DFT results

Compound; Symmetry; System; Functional; Calculated E_gap [eV]; expt.
P2WO8; Pnnm, no. 58; -; r2SCAN; 1.8; -
ordered In0.5Al0.5Sb; P-4m2, no. 115; -; B3LYP; 1.6; -
PtCoB2; I-4m2; +0.5% biaxial strain in the (001) plane; r2SCAN; 0.0; -
MgZn3Te4; P63mc; on the lattice of Zn3CdTe4; LDA; 1.4; unstrained MgZn3Te4 (alloy, F-43m): band gap 2.4 eV (UV-vis-NIR transmittance)
InAgTe2; R3m, no. 160; -2.4% biaxial strain in the (11-20) plane, other dimensions held; PBE; 0.0; unstrained InAgTe2 (I-42d): band gap 1.04 eV
ordered Si0.5Ge0.5; P3m1, no. 156; +2% uniaxial strain along [0001], other dimensions held; GFN1-xTB (tight binding); 0.3; Si0.5Ge0.5 (alloy, amorphous): optical gap 1.45 eV (film, hydrogenated a-Si,Ge:H, about 50 at.% Ge, glow discharge, Tauc plot)
ordered Ga0.5Al0.5Sb; P3m1, no. 156; -; rSCAN; 0.5; -
MoSeTe; P-6m2, no. 187; -; HSE06@PBE; 1.1; -
ordered Ga0.5Al0.5N; P3m1, no. 156; -; GLLB-SC; 3.9; -
TiO2 (anatase); -; -; PBEsol; 2.0; band gap 3.2 eV (anatase)
Al3MnNi4; Im-3m, no. 229; -; PBEsol; 0.0; -
AlSi2NbO8; I-4m2, no. 119; -; PBE; 3.1; -
ZnO; R-3m; on the lattice of NiO; LDA (VWN); 1.2; unstrained ZnO (hexagonal, P63mc): band gap 3.3 eV
AgInAu2Sn; P3m1; +2.4% biaxial strain in the (10-10) plane; TPSS; 0.0; -
β1-ZnPd; -; -; PBEsol; 0.0; -
NbWS4; P-6m2, no. 187; -; SCAN; 0.0; -
HfSiO4; P2, no. 3; -; r2SCAN; 5.3; HfSiO4 (amorphous): band gap 6.0 eV
ordered GeS0.25Se0.75; Pmmm, no. 47; -; SCAN; 0.0; GeS0.25Se0.75 (alloy, Pnma): band gap 1.27 eV (nanostructure, diffuse reflectance)
ordered Zr0.5Hf0.5O2; R-3m, no. 166; on the lattice of ZrTiO4; SCAN; 4.3; -
Ga2In2SbAs3; R3m, no. 160; -; LDA; 0.0; -
ordered Al0.5In0.5N; Cm, no. 8; +0.75% biaxial strain in the (001) plane; r²SCAN+D3(BJ); 1.6; Al0.5In0.5N (alloy, wurtzite, P63mc): optical gap 2.56 eV (film, sputtered on sapphire, degenerate n-type 10^20-10^21 cm-3, Burstein-Moss shifted)
NbHfC2; P-6m2, no. 187; on the lattice of TiNbC2; PW91; 0.0; -
ScTeCl; -; isolated sheet; HSE06; 3.0; -
InTl2LiF6; Fm-3m, no. 225; +2% uniaxial strain along [001], other dimensions held; r2SCAN; 4.6; -
PbFCl-type BaFI; -; +0.8% uniaxial strain along [100]; PBEsol+D3(BJ); 3.8; -
ordered Sc0.8Al0.2N; R-3m, no. 166; +3% biaxial strain in the (0001) plane, other dimensions held; r2SCAN; 0.6; -
Au2O3I; R-3m, no. 166; -; PBEsol; 0.0; -
Mn2Co3Fe3; Pmmm, no. 47; on the lattice of Fe3Co3Pt2; optB88-vdW; 0.0; -
Pb2SSe; R-3m; -; GLLB-SC; 1.2; PbS0.5Se0.5 (alloy, Fm-3m): band gap 0.33 eV (300 K)
Sn2PbTe3; P-3m1; -; PBE; 0.3; -
RbCl; Fm-3m, no. 225; on the lattice of RbBr; PBE+D4; 4.5; unstrained RbCl (rocksalt, Fm-3m): band gap 8.2 eV (80 K, direct, Γ15(3/2)-Γ1 interband threshold, optical absorption)
Pt2Fe; I4/mmm, no. 139; -; r2SCAN; 0.0; -